Computed values

According to PBEsol, CsRbLiSb in P21/m (remark: doubtful) has a harmonic average of the effective mass of holes over crystal directions of 1.633 m0. According to r2SCAN, Zr2Mo in Fmmm has a mean atomic volume of 20 A^3/atom. According to r2SCAN, Hf3TaRh2 in P4/mmm has a mean atomic volume of 18 A^3/atom. At the r²SCANh level, Cu2InGaSe4 in I-42m shows a theoretical VBM–CBM gap of 0.8 eV. At the HSE06 level, HfAg3S4 in P-43m shows a mean atomic volume of 29 A^3/atom. At the HSE06 level, barium aluminum tantalate in Fm-3m shows a theoretical minimum direct band gap of 5.175 eV. At the PBEsol level, BaIrGe in P4/nmm shows a near-Fermi-level density of states (DOS, window half-width ≈ 0.2 eV) of 0.753 states/eV per atom, a VRH shear modulus G of 20.20 GPa, a Hill Young's modulus EH of 48.06 GPa, a second-order elastic constant C11 of 114.0 GPa, a second-order elastic constant C12 of 34.13 GPa and a second-order elastic constant C13 of 11.98 GPa. At the RPA@r²SCAN level, w-aluminum nitride shows an E_f of -1.6 eV per atom. Measurements on it find a formation enthalpy of -318 kJ/mol, or -1.65 eV/atom (298 K, Kubaschewski thermochemical tables). According to AM05, CaLaAsS in R3m has a theoretical VBM–CBM gap of 0.5 eV. At the rVV10 level, Cu2VS4 in P-42m shows a lowest ω_opt(Γ) (< 0 if imaginary) of 75.30 cm-1. At the HSE06 level, PbHgTeSe in Cm shows an E_f of -0.3 eV per atom. At the PBEsol level, TaNiRhZn in I-4m2 (on the lattice of TaIrRhZn) (remark: doubtful: two programs disagree under PBEsol) shows a ρ0λ within the basal plane of 27.73 10⁻¹⁶ Ω m².